Calculated properties

With r2SCAN, we obtain for rhombohedral Nb2CN in #166 an average volume per atom of 11.1 Å³/atom.
Calculations on monoclinic LuYMgSnO6 in #7 with r2SCAN yield an average volume per atom of 11.8 Å³/atom.
Calculations on monoclinic La3O4 in #12 with r2SCAN yield an average volume per atom of 18.0 Å³/atom.
With r2SCAN+rVV10, we obtain for cubic Bi in #220 an average volume per atom of 31.4 Å³/atom. As measured, Bi (R-3m) has a volume of 34.99 Å³/atom (4 K, diffraction).
With r2SCAN, we obtain for Sc2MoO6 in Pc an average volume per atom of 11.2 Å³/atom.
Calculations on NbMnAuSnSi in Pmc21 with r2SCAN yield an average volume per atom of 17.5 Å³/atom.
Calculations on tetragonal K4Mg2TiIrO6F6 in #139 with r2SCAN+rVV10 yield an average volume per atom of 12.1 Å³/atom.
With r2SCAN, we obtain for MgHfZn2 in P3 an average volume per atom of 17.5 Å³/atom.
Calculations on NiAu4S3 in Pm with r2SCAN+rVV10 yield an average volume per atom of 18.2 Å³/atom.
With r2SCAN, we obtain for hexagonal MgVN2 in #194 (NM calculation) an average volume per atom of 9.0 Å³/atom.
Calculations on Ir2OS3 in P21/c with r2SCAN+rVV10 yield an average volume per atom of 15.1 Å³/atom.
Calculations on Co5Si3 in P63/mcm with r2SCAN yield an average volume per atom of 10.9 Å³/atom.
With r2SCAN+U, we obtain for triclinic Cu2Ni2O5 in #2 an average volume per atom of 9.7 Å³/atom.
Calculations on monoclinic CoGaAl2 in #8 with r2SCAN yield an average volume per atom of 14.3 Å³/atom.
With r2SCAN, we obtain for orthorhombic Mn2FeAl8 in #63 (NM calculation) an average volume per atom of 13.8 Å³/atom.
Calculations on PtVSbS6 in P-1 with r2SCAN+rVV10 yield an average volume per atom of 20.4 Å³/atom.